{"formula": "zinc tungstate", "sg": "#13", "case": "+2% uniaxial strain along [010]", "xc": "DFT-PBEsol", "atomic volume [Å³/atom]": 11.0, "measured": "unstrained ZnWO4 (P2/c): volume 11.07 Å³/atom (293 K, diffraction)"}
{"formula": "CsCaBN2", "sg": "#119", "xc": "DFT (LDA)", "atomic volume [Å³/atom]": 23.4}